NiTe (P42/m); r2SCAN+rVV10; calculated density 7.40 g/cm3; signed distance to the hull of all other phases (positive above) 211 meV per atom; E_coh 3.70 eV/atom; Fermi-level density of states 0.19 per eV per atom [experiment: NiTe (NiAs type, P63/mmc): density = 8.5 g/cm³ (X-ray density, X-ray powder diffraction); NiTe (P63/mmc): cohesive energy = 660 kJ/mol (heats of formation)]
W12IrAl7O48 (#1); DFT-r2SCAN; magnetic moment 0.00 μB/atom
ZrBaTe3 (#62), (100) facet; DFT-r2SCAN (remark: perhaps lowered by a distortion); E_surf 0.40 J/m2
SnGeS4 (#82), (001) facet; r2SCAN+rVV10 (remark: perhaps lowered by a distortion); E_surf 0.57 J/m2
Y2Nb2C3 (R-3m); DFT-r2SCAN; surface energy weighted by Wulff facet area fractions 1.11 J/m2; flatness of the Wulff construction 1.315; elongation of the Wulff shape 1; nanoparticle formation energy (size 5 nm) -0.393 eV/atom
Ta3AlC2 (P63/mmc), dilute Li solute; DFT-r2SCAN; Li solution energy E_sol 0.94 eV; solution energy of Li referenced to its chemical potential at saturation 1.01 eV; Li impurity relaxation volume Ω_rel 1.5 Å3
Al2Fe2Se5 (#8); r2SCAN+U+rVV10; magnetic moment 0.00 μB/atom
Cu2Cd3P10 (R3m); DFT-HSE06; hole Fermi surface complexity factor (HSE06) 5.1; smallest eigenvalue of the HSE06 hole effective mass tensor 0.32 mₑ; largest eigenvalue of the HSE06 hole effective mass tensor 0.66 mₑ; smallest HSE06-calculated vertical energy distance from the hole band to the next band near the VB edge 0.73 eV; assured hole complexity factor calculated with the HSE06 hybrid functional 5.1; assured HSE06 hole DOS effective mass 1.45 mₑ
Ti2Si (#140), (101) facet; the study of adsorption in BEEF-vdW (on RPBE's structures); σ_BEEF-vdW(ΔE_ads(H)) 0.08 eV
CuHf2N (#63), (150) facet; DFT-PBEsol; E_surf 1.83 J/m2
Bi2TeSe2 (#160); DFT-HSE06; computed E_g^dir 0.64 eV [experiment: Bi2TeSe2 (alloy, R-3m): band gap = 0.25 eV (ARPES at 10-80 K)]
VZrGe (#139), (001) facet; DFT-PBEsol; work function 3.07 eV
ZrMgN2 (#141), (001) facet; r2SCAN+rVV10; E_surf 1.53 J/m2
α-scandium oxyhydroxide (#62); r2SCAN+rVV10; formation energy -2.86 eV/atom [experiment: ScO(OH) (orthorhombic): formation enthalpy = -1093.3 kJ/mol (298 K)]
Al5Ba (#191); DFT-PBEsol; formation energy -0.16 eV/atom
Zn2Li3SbO6 (#12), (11-1) facet; DFT-r2SCAN; E_surf 0.90 J/m2